Q: What does PW91 give for B1 CsCl (+1% uniaxial strain parallel to [111])?
A: The calculated lowest direct bandgap is 5.111 eV.
When unstrained CsCl (CsCl type, Pm-3m) is measured, the band gap is 8.3 eV (mostly low-temperature values).

Q: What does PET-OMat-S (machine-learned potential) give for InAlO3 in R3c?
A: The average volume per atom is 10.5 Å³/atom.

Task: estimate the PBE result for In2AlAsSb2 in P3m1 (+1.6% biaxial strain in the (0001) plane) (remark: doubtful).
Answer: density of electronic states g(E) within roughly 0.2 eV on either side of the Fermi level 0.053 states/eV per atom

Task: estimate the MACE-MPA-0 (machine-learned potential) result for CdSnO₃ in C2/m, No. 12.
Answer: VRH shear modulus G 25.56 GPa, Young's modulus (Voigt–Reuss–Hill average) 70.37 GPa, Poisson's ratio ν_H in the Hill approximation 0.376, v_L (polycrystal) 4.490 km/s, aggregate shear-wave velocity V_S 1.998 km/s and elastic Debye temperature θ_D 275.4 K
In the lab, CdSnO3 (perovskite structure, Pnma) shows a longitudinal speed of sound of 6.33 km/s (polycrystal) and a transverse speed of sound of 3.38 km/s (polycrystal).

Q: What does PET-MAD-S 1.6 (machine-learned potential) give for LuAuGe in P6₃mc, No. 186?
A: The average volume per atom is 19.7 Å³/atom.
In the lab, it shows a volume of 19.68 Å³/atom (diffraction).

Q: What does GFN1-xTB (tight binding) give for In₂Ga₂P₃As in R3m, No. 160 (+2% uniaxial strain parallel to [0001])?
A: The energy difference ΔE with respect to the unstrained lattice is 3.183 meV/atom and the stress along the uniaxial loading direction (positive for tension) is 2.107 GPa.

Task: estimate the r2SCAN result for ZrTiVN₃ in P3m1, No. 156 (+0.8% uniaxial strain parallel to [1-100]).
Answer: average volume per atom 10.1 Å³/atom

Q: What does PBEsol give for IrRhPd₂ in C2/m, No. 12?
A: The minimum first-shell coordination distance d_min of Pd is 2.697 Å and the longest Pd bond length in the first coordination shell is 2.723 Å.

Task: estimate the PBE result for PtAu in R-3m, No. 166.
Answer: density of electronic states g(E) within roughly 0.2 eV on either side of the Fermi level 0.592 states/eV per atom and average Fermi velocity 6.293 10⁵ m/s

Q: What does PBE give for TaVSe5 in I4mm (at 1.5 GPa)?
A: The net magnetization is 0.07 μB/atom.

Task: estimate the MACE-MPA-0 (machine-learned potential) result for AlB2N2P in P3m1.
Answer: average volume per atom 9.4 Å³/atom

Task: estimate the HSE06@PBE result for A-type Lu₂O₃ in P-3m1, No. 164 ((0001) plane strained biaxially by -0.75%).
Answer: calculated lowest direct bandgap 5.855 eV
Measurements on unstrained Lu2O3 (Ia-3) find a band gap of 5.5 eV (optical edge).

Task: estimate the PET-MAD-S 1.6 (machine-learned potential) result for CuSe in P6₃mc, No. 186.
Answer: total energy with respect to the P63/mmc structure 0.37 meV/atom

Task: estimate the r2SCAN result for Sr₂ScNbO₆ in P4/mmm, No. 123.
Answer: calculated band-gap energy 1.11 eV

Task: estimate the PBEsol result for SiC in P3m1, No. 156 (+1% uniaxial strain parallel to [0001]).
Answer: unit-cell parameter a 3.077 Å, cell length c 12.73 Å, crystal density 3.189 g/cm3, average distance from each atom to its closest neighbor 1.889 Å, minimum first-shell coordination distance d_min of C 1.888 Å and longest C bond length in the first coordination shell 1.908 Å
In the lab, unstrained SiC (phase not stated) shows a density of 3.16 g/cm³.

Task: estimate the PET-MAD-S 1.6+D3(BJ) (machine-learned potential) result for tetragonal LaOBiS₂ (under uniaxial strain of +1.5% in the [110] direction, other dimensions fixed).
Answer: energy difference ΔE with respect to the unstrained lattice 2.391 meV/atom and stress along the uniaxial loading direction (positive for tension) 2.236 GPa

Q: What does PBEsol give for MgSnAs₂ in R3m, No. 160 (+0.75% uniaxial strain parallel to [11-20])?
A: The unit-cell parameter a is 4.286 Å, the cell length c is 20.74 Å, the crystal density is 4.398 g/cm3, the average distance from each atom to its closest neighbor is 2.583 Å, the minimum first-shell coordination distance d_min of Mg is 2.538 Å and the longest Mg bond length in the first coordination shell is 2.715 Å.

Task: estimate the MS2 result for a sheet of CuBr2.
Answer: calculated band-gap energy 0.00 eV

Q: What does r²SCAN+rVV10 give for NbWMo2Se8 in P-6m2 (-0.75% uniaxial strain along [1-100])?
A: The unit-cell parameter a is 3.330 Å, the cell length c is 26.12 Å, the crystal density is 7.251 g/cm3, the average distance from each atom to its closest neighbor is 2.543 Å, the minimum first-shell coordination distance d_min of Mo is 2.532 Å and the longest Mo bond length in the first coordination shell is 2.539 Å.

Task: estimate the WC result for In₃Sn in C2/m, No. 12.
Answer: average Fermi velocity 10.38 10⁵ m/s

Q: What does PBE give for MnCdZn₂O₄ in Pm, No. 6?
A: The net magnetization is 0.61 μB/atom.

Q: What does optB88-vdW give for PtNiGe₂ in P2₁/m, No. 11 ((001) plane strained biaxially by -0.75%)?
A: The average volume per atom is 15.6 Å³/atom.

Q: What does PBE give for cubic Y₂O₃ in Ia-3, No. 206 ((001) plane strained biaxially by -1.5%)?
A: The average volume per atom is 14.9 Å³/atom.
In the lab, unstrained Y2O3 (Ia-3) shows a volume of 14.91 Å³/atom (diffraction).

Q: What does PBE give for TbCrSe₃ in Pnma, No. 62?
A: The unit-cell parameter a is 8.347 Å, the lattice constant b is 3.887 Å and the cell length c is 13.27 Å.

Q: What does HSE06@PBE give for a two-dimensional crystal of Bi₂Te₃?
A: The CBM depth below vacuum is 4.29 eV.

Task: estimate the revPBE result for V2TaNbO8 in Immm.
Answer: density of electronic states g(E) within roughly 0.4 eV on either side of the Fermi level 0.513 states/eV per atom, spin polarization P close to the Fermi level 89.60 % and largest atomic spin magnetic moment 1.392 μ_B

Q: What does PBE+D3(BJ) give for α-quartz SiO₂ in P3₁21, No. 152?
A: The total energy with respect to the P6222 structure is -12.51 meV/atom.

Q: What does PET-OMat-S+D3(BJ) (machine-learned potential) give for In₂YAlN₄ in P1, No. 1?
A: The aggregate shear-wave velocity V_S is 3.002 km/s and the elastic Debye temperature θ_D is 409.1 K.

Q: What does PET-OMat-S (machine-learned potential) give for zinc-blende SiGe in F-43m (+2.25% shear strain between [110] and [001])?
A: The energy difference ΔE with respect to the unstrained lattice is 2.296 meV/atom and the σ_shear is 1.488 GPa.

Q: What does SevenNet-l3i5 (machine-learned potential) give for Mg3Zn2O5 in R-3m?
A: The B_0 is 154 GPa.

Q: What does PBE give for BiRuAl₂O₆ in R3, No. 146?
A: The crystal density is 7.067 g/cm3, the average distance from each atom to its closest neighbor is 1.952 Å, the unit-cell parameter a is 5.248 Å, the cell length c is 13.60 Å and the mean first-shell distance at the Al site is 1.926 Å.

Q: What does PET-OMat-S (machine-learned potential) give for B11 ZrAg in P4/nmm, No. 129?
A: The B_0 is 99 GPa.